DFT results

GGA-PBEsol run on AgCu2Sn (P-6m2, #187) (remark: without LO-TO splitting) finished: ω_max(Γ) = 207 cm⁻¹
GGA-PBE run on cubic perovskite BaTiO3, (001) plane strained biaxially by +1.2% finished: mean atomic volume = 13.3 Å3/atom; vs measured: unstrained BaTiO3 (Pm-3m): volume 12.87 Å³/atom (diffraction)
vdW-DF-cx run on Cd5S4Te (I-4m2) (remark: doubtful) finished: hole effective mass (harmonic mean over directions) = 0.563 m_0
GGA-PBEsol run on PtAl (P4/mmm, #123) finished: mass density = 12.81 g/cm3, mean nearest-neighbour (NN) spacing = 2.663 Å, a = 3.194 Å, lattice parameter c = 2.823 Å, average distance from the Al site to its 10 nearest neighbors = 2.695 Å; vs measured: PtAl (P213): density 12.8 g/cm³ (X-ray)
LDA run on Mg2PtO4 (Imma), -1.5% uniaxial strain along [001] finished: hole effective mass (harmonic mean over directions) = 1.540 m_0, ΔE vs. the undeformed cell = 0.809 meV atom⁻¹, uniaxial stress (tension positive) = -1.411 GPa
PET-MAD-S 1.6 (machine-learned potential) run on TaZrCN (R3m, #160) finished: ΔHf = -1.27 eV/atom
GGA-PBE run on MnFePt6 (Fm-3m, #225) finished: largest local spin magnetic moment μ_spin = 3.773 Bohr magnetons, VRH Poisson's ratio = 0.332, longitudinal wave speed cL in a polycrystal = 4.340 km s⁻¹, aggregate shear-wave velocity VS = 2.177 km s⁻¹, elastic Debye temperature θD = 294.5 K
GGA-PBEsol run on cubic SrF2 (Fm-3m, #225), (110) plane strained biaxially by +0.8% finished: ΔE vs. the undeformed cell = 0.505 meV atom⁻¹, mean in-plane normal stress in the tension-positive convention = 0.974 GPa